DFT (PBEsol) run on Y2NiSi2, (001) film, about 9 Å thick (on the ordered crystal's own axes), with La for the outermost Y finished: E_vac − EF = 2.36 eV
MGGAC run on TiTaCo2 (space group P4/mmm, #123), neutral Ti_Ta, periodic cell with 32 atoms finished: DOS near EF (about ±0.4 eV) = 0.734 states/eV per atom
TM run on Cu3PSe4 (space group Pmn21, #31) finished: theoretical widest band gap in the vicinity of the Fermi level = 0.224 eV, theoretical E_LUMO − E_HOMO = 0.224 eV; vs experiment: band gap 1.35 eV (optical band gap)
DFT (r2SCAN) run on CaMgRuH6 (space group F-43m, #216), Sr_Mg, 1-in-8 replacement finished: theoretical widest band gap in the vicinity of the Fermi level = 3.003 eV, theoretical E_LUMO − E_HOMO = 3.003 eV
SevenNet-l3i5 (machine-learned potential) run on WTi3C4 (space group I4/mmm, #139), Re_W, 1-in-4 replacement finished: substitutional energy = 0.82 eV
HSE12s run on MgScAu2Si2 (space group P-6m2) finished: DOS near EF (about ±0.4 eV) = 0.254 states/eV per atom
optB88-vdW run on YSc2InN (space group P2/m, #10), Ti_Sc, 1-in-12 replacement finished: DOS near EF (about ±0.4 eV) = 0.536 states/eV per atom
hybrid DFT (HSE06) run on kaliochalcite (KH3Cu2S2O10), neutral Cu_i, periodic cell with 36 atoms finished: theoretical widest band gap in the vicinity of the Fermi level = 2.119 eV, theoretical E_LUMO − E_HOMO = 0.355 eV, total spin moment per cell = 3 μB, maximum site-projected spin moment = 0.780 μB
DFT (PBEsol) run on Ir2ZnAl, (110)-oriented slab, film thickness ~13 Å finished: E_vac − EF = 5.13 eV
rVV10 run on CaCu2Sb2O4Se2 (space group I4/mmm), neutral Cu-on-Sb antisite, 44-atom cell, from the pure elements (remark: doubtful: it relaxed to a cell whose proportions differ from the given one's by over 8%) finished: defect formation enthalpy ΔHf = 2.87 eV
AM05 run on ordered In0.375Ga0.375Al0.25P (space group P-4, #81) finished: theoretical widest band gap in the vicinity of the Fermi level = 1.643 eV, theoretical E_LUMO − E_HOMO = 1.643 eV
vdW-DF2 run on Mg3Au2In (space group Pmc21, #26), Sn_In, 1-in-4 replacement finished: DOS near EF (about ±0.4 eV) = 0.300 states/eV per atom